First-principles data

Crystal  Symmetry  Case  Method  Remark  Result  experiment
V2CAs2  R-3m  sheet, 1 layer  LDA  -  average DOS within approximately ±0.2 eV of the Fermi level 0.706 states/eV per atom  -
SrMg4Ge3  P4/mmm  neutral Ge vacancy (5-fold site), 32-atom cell, from the pure elements  r2SCAN+SOC  doubtful: it includes the strain energy of another functional's geometry  E_form 1.89 eV  -
tetragonal ordered InP0.4As0.6  #119  -  HSE06  -  computed E_gap 0.71 eV  InP0.4As0.6 (alloy, F-43m): band gap 0.79 eV (film, 77 K, photoluminescence)
cubic VRhSb  #216  (110)-oriented surface, 10.6 Å film  WC  -  total magnetic moment per atom 0.33 μB per atom  -
monoclinic SrLaCuSe3  #11  (010)-oriented surface, 10.3 Å film  PBEsol  -  ionisation energy 4.78 eV  -
NaBeAs  P63/mmc  Pb substituting for Na, 1 in 8  r²SCAN  -  energy of substitution 2.21 eV  -
monoclinic Ti3Cu2Al4  #12  (001)-oriented surface, 13.5 Å film  LDA  -  average DOS within approximately ±0.2 eV of the Fermi level 0.599 states/eV per atom  -
orthorhombic FrLi2As  #59  -  PET-MAD-S 1.6 (machine-learned potential)  -  frequency of the lowest Γ-point optical mode (negative values denote imaginary frequencies) 25.90 cm-1  -
monoclinic Ba3Zn2P4  #12  Ag on the Zn site, 1 in 8  HSE06  -  computed HOMO-LUMO gap 0.000 eV  -
monoclinic Au8Al  #12  (100)-oriented surface, 4.4 Å film  HSE06  doubtful  average DOS within approximately ±0.2 eV of the Fermi level 0.270 states/eV per atom  -
Sc4PdGa3  P4/mmm  (110) surface, 7.0 Å film  HSE12  doubtful: it includes the strain energy of another functional's geometry  γ_surf 1.33 J m-2  -
orthorhombic V3C  #63  -  r²SCAN  -  E_f -0.43 eV per atom  -
epsilon-FeSi-type NiSi  -  Rh on the Ni site, 1 in 16  PET-OMat-S (machine-learned potential)  -  energy of substitution -0.68 eV  -
rhombohedral NaClF2  #166  (10-10)-oriented surface, 8.6 Å film  PBEsol  -  γ_surf 0.29 J m-2  -
orthorhombic ScTiCu4Al2  #70  Zr on the Sc site, 1 in 4  r2SCAN+D3(BJ)+SOC  -  average DOS within approximately ±0.4 eV of the Fermi level 0.319 states/eV per atom  -
monoclinic Sc2TiRu3Si3  #8  As on the Si site (next to 3 Ru, 4 Sc and 2 Ti), 1 in 9  SevenNet-0 (machine-learned potential)  -  energy of substitution -0.19 eV  -
tetragonal MgNiP  #129  -  PBEsol  -  K0 114 GPa  -
tetragonal In3P2As  #115  Sn on the In site (site 2 of 3), 1 in 24  LDA  doubtful: it includes the strain energy of another functional's geometry  energy of substitution 0.91 eV  -
tetragonal Ta2NbWC4  #99  (110)-oriented surface, 11.1 Å film  r2SCAN+SOC  -  electron work function 3.77 eV  -
tetragonal LaY2In  #119  neutral In vacancy, 36-atom cell, from the pure elements  PET-MAD-S 1.6 (machine-learned potential)  -  E_form 2.87 eV  -
Sc6Au5Ag  -  (010) film, about 7 Å thick ({110} on the underlying cubic axes), with Li for the outermost Au  mBEEF  -  electron work function 3.71 eV  -
cubic YAgCuIn  #216  (110)-oriented surface, 4.8 Å film  WC  -  computed E_gap 0.00 eV  -
tetragonal LaVO4  #88  (001)-oriented surface, 8.9 Å film  LDA  -  ionisation energy 7.04 eV  -
trigonal NaCuBrI  #156  (11-20)-oriented surface, 6.5 Å film  HSE06  -  γ_surf 0.09 J m-2  -
hexagonal Sr3RhN3  #176  Ga on the Rh site, 1 in 4  PBEsol  -  energy of substitution -0.88 eV  -
ScHfN2  R-3m  (11-20) surface, 9.5 Å film  HSE12s  doubtful: it includes the strain energy of another functional's geometry  γ_surf 3.24 J m-2  -
tetragonal Ta3Pd2  #139  neutral Ta vacancy (next to 5 Pd and 9 Ta), 25-atom cell  r2SCAN-L  -  average DOS within approximately ±0.4 eV of the Fermi level 0.786 states/eV per atom  -
rhombohedral YCd2SbO6  #146  neutral Cd vacancy (site 2 of 2), 40-atom cell  r2SCAN+D3(BJ)-ATM  -  total spin moment per cell 2 μB; largest on-site spin moment 0.205 μB  -
orthorhombic YbNiGa  #62  (001)-oriented surface, 7.3 Å film  SOGGA  doubtful  average DOS within approximately ±0.2 eV of the Fermi level 0.614 states/eV per atom  -
monoclinic Ti4PdS8  #12  Cl on the S site (site 1 of 3), 1 in 16  r²SCAN  -  energy of substitution -0.42 eV  -
IrCoPbO6  P312  neutral F interstitial, 27-atom cell  r2SCAN+rVV10  doubtful: the cells may be in different spin or electronic states, so their differences needn't come from the stated change  average DOS within approximately ±0.4 eV of the Fermi level 0.499 states/eV per atom  -
rock-salt GaN  Fm-3m  -  HSE06  -  computed E_gap 1.88 eV  GaN (2H, P63mc): band gap 3.39 eV (300 K)